First-principles data

Zn2AgLi (space group Fm-3m) by DFT-r2SCAN => volume 14.7 Å³/atom
Ga<sub>2</sub>AlBSb<sub>4</sub> (space group R3m, no. 160) by PET-MAD-S 1.6 (machine-learned potential) => formation energy 0.01 eV/atom
Sn<sub>3</sub>SiO<sub>8</sub> (space group R-3, no. 148) by rigid-ion Morse (force field) => shear modulus (Hill average) 111.8 GPa, Young's modulus (Hill average) 291.6 GPa, elastic constant C11 448.6 GPa, elastic constant C12 188.1 GPa, elastic constant C13 124.1 GPa, elastic constant C33 468.1 GPa
LaRu (space group P6<sub>3</sub>/mmc, no. 194) by DFT-HSE06 => lowest optical phonon at the zone centre (negative if imaginary) 58.01 cm⁻¹
Ag<sub>2</sub>B<sub>2</sub>TeS<sub>2</sub>Se (space group C2, no. 5) by DFT-HSE06 => mean distance from S to its 2 nearest neighbours 1.920 Å, mean distance from Te to its 2 nearest neighbours 2.330 Å
CsAgSnCl<sub>6</sub> (space group P312, no. 149) by PET-OMat-S (machine-learned potential) (remark: without LO-TO splitting) => highest zone-center phonon 273 cm-1
K<sub>2</sub>AgNbO<sub>4</sub> (space group I-4, no. 82) by MACE-MPA-0 (machine-learned potential) => elastic constant C44 17.95 GPa, Poisson's ratio (Hill average) 0.356, longitudinal speed of sound in a polycrystal 3.923 km/s, transverse speed of sound in a polycrystal 1.855 km/s, elastic Debye temperature 227.1 K
NaCdP (space group F-43m) by SCAN+rVV10 => formation energy -0.39 eV/atom
Au<sub>2</sub>CuSbSe<sub>4</sub> (space group I-42m, no. 121), under 2 GPa by DFT-r2SCAN => density of states within about 0.2 eV of the Fermi level 0.393 states/eV per atom
SrSn<sub>2</sub>TeS<sub>2</sub> (space group C2, no. 5) by DFT-PBEsol (remark: doubtful: the cell and its end members may not have kept one structure) => energy of mixing from SrSn2Te3 and SrSn2S3 in the Immm structure 36.10 meV/atom
KNa<sub>2</sub>AuS<sub>2</sub> (space group Pnnm, no. 58) by DFT-PBEsol (remark: doubtful) => hole mass (harmonic mean over directions) 2.105 m_e
Li<sub>3</sub>AgBr<sub>4</sub> (space group I-42m, no. 121) by PBEsol+D3(BJ) => electron effective mass 0.37 m_e
Mg<sub>2</sub>Cd<sub>4</sub>S<sub>3</sub>Se<sub>3</sub> (space group P3m1, no. 156) by DFT-r2SCAN => lattice constant a 4.208 Å, lattice constant c 20.51 Å, density 4.390 g/cm³, mean distance to the nearest neighbour 2.544 Å, shortest distance from Mg to its first shell of neighbours 2.453 Å, longest distance from Mg to its first shell of neighbours 2.582 Å
Fe<sub>9</sub>Ge (space group C2/m, no. 12), under 5 GPa by PET-OMat-S (machine-learned potential) (remark: without LO-TO splitting) => highest zone-center phonon 317 cm-1
AlB2-type MgB2 (space group P6/mmm), +3% uniaxial strain along [11-20] by DFT-PBEsol => density of states within about 0.2 eV of the Fermi level 0.238 states/eV per atom, mean Fermi velocity 8.366 10⁵ m/s, energy relative to the unstrained cell 10.93 meV/atom, uniaxial stress, positive in tension 11.90 GPa
LiPbBi (space group P4/nmm) by PET-OMAD-S+D3(BJ) (machine-learned potential) (remark: without LO-TO splitting) => highest zone-center phonon 299 cm-1
AlB<sub>3</sub>P<sub>2</sub>Bi<sub>2</sub> (space group Cmm2, no. 35) by r2SCAN-L => density of states within about 0.2 eV of the Fermi level 0.322 states/eV per atom
Au<sub>2</sub>AsPO<sub>8</sub> (space group C2, no. 5) by r2SCAN+D3(BJ) => static dielectric constant 6.0
TiSi<sub>5</sub>C<sub>6</sub> (space group P3m1, no. 156) by r2SCAN+D3(BJ) => electron effective mass 0.51 m_e
AgRhCo<sub>4</sub>Al<sub>6</sub> (space group I4/mmm, no. 139) by AM05 (remark: doubtful: it includes the strain energy of another functional's geometry) => energy of mixing from RhCo2Al3 and AgCo2Al3 in the P4/mmm structure 22.57 meV/atom
L12 FePt<sub>3</sub> (space group Pm-3m, no. 221), +1.6% isotropic strain within the (001) plane by PET-OMat-S (machine-learned potential) (remark: not the ground state) => lowest optical phonon at the zone centre (negative if imaginary) 95.56 cm⁻¹
monoclinic LaNbO<sub>4</sub>, +2.4% isotropic strain within the (001) plane by DFT-r2SCAN (remark: without LO-TO splitting) => highest zone-center phonon 809 cm-1 [lab value: LaNbO4 (C2/c): highest zone-centre phonon 803 cm⁻¹ (at room temperature, by Raman spectroscopy, on a polycrystal)]
ferroelectric LiTaO<sub>3</sub> (space group R3c, no. 161), under 15 GPa by DFT-r2SCAN => volume 9.6 Å³/atom [lab value: LiTaO3 (R3c) at ambient pressure: volume 10.57 Å³/atom (293 K, diffraction)]
Heusler TaNi<sub>2</sub>Ga by DFT-PBEsol (remark: without LO-TO splitting) => highest zone-center phonon 198 cm-1
SiC (space group P3m1, no. 156), +3% isotropic strain within the (11-20) plane by PET-OMAD-S (machine-learned potential) => lowest optical phonon at the zone centre (negative if imaginary) 158.8 cm⁻¹
MgZnS2 (space group R-3m) by N12 => formation energy -0.74 eV/atom
Li<sub>2</sub>InRhO<sub>4</sub> (space group P2/m, no. 10) by DFT-HSE06 => computed smallest direct gap 3.246 eV, hole mass (harmonic mean over directions) 2.048 m_e, shear modulus (Hill average) 49.58 GPa, Young's modulus (Hill average) 130.7 GPa, Poisson's ratio (Hill average) 0.318, longitudinal speed of sound in a polycrystal 5.516 km/s
Ba<sub>3</sub>Sc<sub>4</sub>O<sub>9</sub> (space group R-3, no. 148), (11-20) in-plane biaxial strain of +4.5%, no out-of-plane cell relaxation by DFT (LDA) => computed smallest direct gap 3.228 eV
ZnSnF6 (space group P312) by DFT-r2SCAN => lowest optical phonon at the zone centre (negative if imaginary) 121.0 cm⁻¹, mean electronic relative permittivity 2.317, long-wavelength refractive index (mean over directions) 1.522, birefringence (extraordinary less ordinary index) 0.020
Nb4VC2N3 (space group P-6m2) by DFT-PBEsol => resistivity at 300 K 37.0 μΩ cm
delafossite YCuO<sub>2</sub> (space group R-3m, no. 166) by DFT-PBEsol => static dielectric constant 11.1
rhombohedral Bi<sub>2</sub>Te<sub>3</sub> (space group R-3m, no. 166), uniaxially strained by -1.5% along [11-20] by rVV10 (remark: without LO-TO splitting) => highest zone-center phonon 134 cm-1 [lab value: unstrained Bi2Te3 (tetradymite, R-3m): highest zone-centre phonon 134 cm⁻¹ (Raman spectroscopy)]